First-principles data

As1 Br2 I1 Sr3 (P4/mmm) by MS-B86bl -> electron effective mass 0.39 m_e
B1 Na1 Rh3 (P6/mmm), constrained to the NaPt3B lattice by PBEsol+DMFT -> largest lasting moment of a d shell in the paramagnet 0.174 μB, largest instantaneous moment of a d shell 1.255 μB, mass enhancement of the quasiparticles 1.281
CsRb3H4Po4 (Imm2) by r²SCAN+SOC -> density of states within about 0.4 eV of the Fermi level 0.289 states/eV per atom
YSbO2F2 (P-4m2) by optB88-vdW -> volume 14 Å³/atom
Mn3 Si1 (P6_3/mmc) by DFT (r2SCAN) (remark: not the ground state; doubtful) -> elastic constant C44 82.89 GPa, Poisson's ratio (Hill average) 0.254, longitudinal speed of sound in a polycrystal 6.185 km/s, transverse speed of sound in a polycrystal 3.551 km/s, elastic Debye temperature 499.5 K
Nb1 Zn1 (P2_1/m) by hybrid DFT (HSE06) (remark: doubtful: it includes the strain energy of another functional's geometry) -> formation energy 0.0 eV/atom
Ag2 S2 Sr1 (P-3m1) by DFT (LDA) -> volume 20 Å³/atom
La2Ga2O2Se3S (Pmc21) by hybrid DFT (HSE06) -> lowest optical phonon at the zone centre (negative if imaginary) 55.10 cm⁻¹
Cl2 Hg1 O2 Sr2 (C2/m), +0.5% isotropic strain within the (001) plane by hybrid DFT (HSE06) -> calculated band gap 5.0 eV
alpha-MgH2, at 3 GPa by DFT (r2SCAN) -> shear modulus (Hill average) 40.19 GPa, Young's modulus (Hill average) 99.86 GPa, elastic constant C11 86.90 GPa, elastic constant C12 52.41 GPa, elastic constant C13 38.45 GPa
As4 Hg1 Mg1 Sn2 (I-4) by HISS+SOC -> calculated band gap 0.7 eV
Ba1 K2 O7 Ta2 (I4/mmm) by TPSSh -> calculated band gap 3.0 eV
Ag1 Al1 Cd2 Se4 (I-42m) by DFT-PBEsol (remark: doubtful) -> static dielectric constant 11
Mo4Al3Pt (Fmm2) by v2-sregTM -> calculated band gap 0.0 eV
O4 Sn1 Sr2 (P2_1/m), at 4 GPa by DFT (r2SCAN) -> calculated band gap 3.3 eV [expt.: O4 Sn1 Sr2 (Cmce) at ambient pressure: optical gap 4.6 eV (roughly, at an unstated temperature, by optical absorption)]
Cs5RbAu2Br4 (C2) by DFT (r2SCAN) -> mean electronic relative permittivity 2.792, long-wavelength refractive index (mean over directions) 1.671